Computed values

The (001) surface of Ag7Sb (Pmmn) was studied in DFT (r2SCAN), where its surface energy equals 0.45 J/m2.
H<sub>i</sub> in LaSe<sub>2</sub>Tl (R-3m, #166) was studied in r2SCAN+rVV10, against HSE06's band edges, where its donor transition level below the conduction band minimum equals 1.62 eV, its acceptor level of interstitial hydrogen above the valence-band maximum equals 0.46 eV and its distance of the deepest charge transition level from the closer band edge equals 0.46 eV.
defect chalcopyrite Ga<sub>2</sub>HgS<sub>4</sub> was studied in hybrid DFT (HSE06), where its theoretical band gap E<sub>g</sub> equals 2.66 eV. In the lab, it shows a band gap of 3.0 eV (extrapolated to 0 K, by photoluminescence excitation, on a single crystal).
TlBF4 (I41/amd) was studied in DFT (r2SCAN), where its volume per atom equals 15.1 Å3/atom. Measurements on TlBF4 (Pnma) find a volume of 16.96 Å³/atom (diffraction).
The (001) surface of ScHfNi2Pb2 (P-4m2) was studied in DFT (r2SCAN) (remark: on the second side of (001), nearest to Ni), where its r2SCAN dissociative adsorption energy of CH<sub>4</sub> (adjacent fragments) equals -0.67 eV.
Li<sub>3</sub>Mg<sub>2</sub>SbTe<sub>2</sub> (P6<sub>3</sub>mc, #186) was studied in hybrid DFT (HSE06), where its theoretical band gap E<sub>g</sub> equals 2.49 eV.
Within VASP (r2SCAN), InP subjected to +0.6% strain with Ca impurities at a density of 4×10¹³ cm⁻³ (remark: the next with an even envelope) is found to have an energy separation to the next level of 21.4 meV.
Within hybrid DFT (HSE06), CaPo (F-43m, #216) is found to have a theoretical minimum vertical gap between the valence and conduction bands of 3.00 eV.
The (001) surface plane of BaCa<sub>3</sub>Sb<sub>2</sub> (P4/nmm, #129) was studied in DFT (PBE), where its ionisation energy equals 1.80 eV.
Within DFT (r2SCAN), UFe2Si2 (I4/mmm) (no spin) is found to have a density ρ of 9.52 g/cc, a cohesive energy of 5.17 eV/atom and a Fermi-level density of states of 0.415 per eV per atom.
The (001) surface of Li2BaI4 (P4/nbm) was studied in r2SCAN+rVV10, where its ionisation energy equals 5.87 eV.
F<sub>2</sub>TeTh (Pmmn, #59) (gap: HSE06, wavelength: 589, thickness: 500) was studied in PBE with spin-orbit coupling, by independent particles and with the shift to HSE06's gap, where its ε<sub>∞</sub> (IPA+SOC) equals 7.38.
Within B3LYP, KVO2(OH)2 (Fdd2) is found to have a heat of formation of -2.00 eV/atom.
Within VASP (HSE06, coarse mesh), GaIn<sub>3</sub>As<sub>3</sub>Sb with −0.5% applied strain is found to have a radiative B coefficient of 0.222 10⁻¹⁰ cm³/s, a log10 of the phononless hole Auger coefficient of -26.28 cm⁶/s and a height of the lowest X or L valley of 0.536 eV.
Within VASP (PBE), P in Si(001) under Br at Δμ = −0.43 eV is found to have a surface energy γ of 0.730 J/m2, a clearing chemical potential of -0.938 eV, a mean surface stress of -0.0959 N/m, a distance from a phase boundary of 0.47 eV and an E<sub>segr</sub> of -0.979 eV.
Within r2SCAN+rVV10, AcPaO4 (R-3m) is found to have a density ρ of 9.54 g/cc, a signed distance to the hull of all other phases (positive above) of 76 meV atom⁻¹ and a cohesive energy of 7.60 eV/atom.
the Pt/InP(110) interface with an interlayer of H was studied in DFT (PBEsol), where its work of separation (WoS) equals 2.43 J/m2.
The (010) surface plane of Ni<sub>4</sub>Th<sub>2</sub>Zr (Immm, #71) (non-spin-polarized) was studied in DFT (PBE), where its WF equals 2.77 eV.
HfO2: monoclinic HfO2 with 1 C and 2 N added, and 2 O removed, structure b21599 was studied in our DFT code (PBEsol), where its energy relative to the starting structure equals -0.99 eV.
Within r2SCAN+rVV10, the (001) surface plane of Ca<sub>3</sub>H<sub>2</sub>La<sub>8</sub>N<sub>9</sub> (C2/m, #12) (same facet, different termination) is found to have a surface energy of 0.90 J/m2.
Within r2SCAN+rVV10, Br<sub>6</sub>LuNa<sub>3</sub> (P2<sub>1</sub>/c, #14) is found to have a magnetic moment of 0.00 μ_B/atom.
Within DFT (r2SCAN), C<sub>4</sub>Hf<sub>3</sub>Mo<sub>2</sub> (C2/m, #12) is found to have a heat of formation of -0.72 eV/atom.
Within RPBE, the (103) surface plane of Ag<sub>2</sub>Ge<sub>2</sub>Sm (I4/mmm, #139) is found to have a RPBE adsorption energy of H of 0.05 eV.
CuInSe<sub>2</sub>:Zn ([Zn] = 10^18 cm⁻³, growth temperature 650 °C, anion share 1, Cu share 1) was studied in our DFT code (r2SCAN), where its log10 p (cm^-3) equals 21.17, its acceptor level E<sub>A</sub> equals 0.0386 eV, its log10(compensating charge concentration [cm^-3]) equals 19.59 and its thermodynamic supersaturation equals -0.702 eV.
Within DFT (r2SCAN), O<sub>6</sub>PbTa<sub>2</sub> (C2/c, #15) is found to have an optical dielectric constant calculated with r2SCAN of 5.30.
Within RPBE, the (101) surface plane of AlNdNi (Pnma, #62) (remark: on (101), with the saddle 0.11 eV below the gas) is found to have a dissociative adsorption barrier of gas-phase N<sub>2</sub> (RPBE) of 0.00 eV.
Within VASP (PBEsol with hybrid band edges), a solid solution of 45 mol% GaP in AlP, Be-doped at a level of 10^20.3 cm⁻³, grown under hydrogen (10^−1 bar, 950 °C, anion share 0.6) and thermally annealed at 475 °C is found to have a log10 p (cm^-3) of 18.22, a log10(compensating charge concentration [cm^-3]) of 19.83 and a thermodynamic supersaturation of 0.0798 eV.
Cu<sub>3</sub>GeLi<sub>2</sub> (R-3m, #166) was studied in DFT (r2SCAN), where its volume per atom equals 13.8 Å3/atom.
Within r2SCAN+rVV10, PbGeS2 (P-1) is found to have a theoretical minimum vertical gap between the valence and conduction bands of 1.56 eV.
Within r2SCAN+rVV10, Ga<sub>2</sub>PSb (I-42d, #122) is found to have a volume per atom of 23.9 Å3/atom.
Within hybrid DFT (HSE06), AuH<sub>2</sub>K (R-3m, #166) is found to have a theoretical band gap E<sub>g</sub> of 3.98 eV.
Hf4Ni5Sn4 (P-43m) was studied in DFT (r2SCAN) (remark: the magnetic order is undecided), where its max. atomic moment equals 0.13 Bohr magnetons, its μ_0M_s equals 0.01 T, its Fermi-level spin polarization magnitude equals 46 % and its energy gain of the FM state over the most stable alternative spin configuration equals 2 meV per magnetic atom.